Simulation summary

CsHg2TlTe4 [I222, #23] by PET-OMat-S (machine-learned potential) → volume per atom 45.1 Å³ per atom
Nb3MoRu2 [P4/mmm, #123] by r²SCAN → volume per atom 16.1 Å³ per atom
CrNi6As [P4/mmm, #123] by GGA-PBEsol → volume per atom 10.9 Å³ per atom
BaYMn4P4 [P4/mmm], at 3 GPa by DFT-LDA (remark: doubtful) → volume per atom 15.1 Å³ per atom
NbPt8 [I4/mmm, #139] by GFN1-xTB (tight binding) → volume per atom 16.9 Å³ per atom
Cs2LiRhF6 [Fm-3m, #225] by GGA-PBEsol → volume per atom 15.3 Å³ per atom
BaCo2Si [P63/mmc, #194] by HISS (remark: doubtful) → volume per atom 22.6 Å³ per atom
Nb16CuPt [Cmmm, #65], (010) plane strained biaxially by +1.6% by r²SCAN → volume per atom 17.7 Å³ per atom
C12H14N4O6Zn [P-1, #2] by rVV10 → volume per atom 9.4 Å³ per atom; vs experiment: volume = 9.92 Å³/atom (293 K, diffraction)
Hf2ZrNbO8 [P-42m] by LAK → volume per atom 11.4 Å³ per atom
ScYAl2O6 [P-3m1, #164] by MACE-MPA-0 (machine-learned potential) → volume per atom 11.3 Å³ per atom
NaZrPO5 [C2/c, #15], (001) plane strained biaxially by +1.2% by MACE-MPA-0 (machine-learned potential) → volume per atom 13.6 Å³ per atom
ReCo3 [P63/mmc, #194] by MS1 (remark: doubtful) → volume per atom 11.1 Å³ per atom
SnGeO3 [R-3, #148], ε_[11-20] = +2%, uniaxial by rev-vdW-DF2 → volume per atom 15.2 Å³ per atom
Ag7Ni2Sn2Sb [P-3m1, #164], external pressure of 12 GPa by r²SCAN → volume per atom 16.1 Å³ per atom
Sc2Au2Zn3 [C2/m, #12], (100) plane strained biaxially by +1.2% by GGA-PBEsol → volume per atom 17.4 Å³ per atom
W2MoO6 [P-31m, #162] by HSE03 → volume per atom 10.6 Å³ per atom
Hf4BP3 [Pm-3m], at 6 GPa by GGA-PBEsol → volume per atom 16.0 Å³ per atom
Y3Ni4Si4 [Immm, #71] by MACE-MPA-0 (machine-learned potential) → volume per atom 16.2 Å³ per atom
C4F6 [R-3m, #166] by rVV10 → volume per atom 13.3 Å³ per atom
Mo2GaC MAX phase, ε_[0001] = -1.6%, uniaxial by PET-MAD-S 1.6 (machine-learned potential) → volume per atom 13.2 Å³ per atom
elemental sulfur [Cmcm, #63], external pressure of 1.5 GPa by r2SCAN+D3(BJ) → volume per atom 22.0 Å³ per atom; vs experiment: S (Fddd) at ambient pressure: volume = 25.78 Å³/atom (diffraction)
ScAg5As [P4/mmm, #123], (001) plane strained biaxially by -1% by SevenNet-l3i5 (machine-learned potential) → volume per atom 19.8 Å³ per atom
YAu4Ag2 [I4/mmm, #139], (001) plane strained biaxially by -2% by PET-MAD-S 1.6 (machine-learned potential) → volume per atom 19.1 Å³ per atom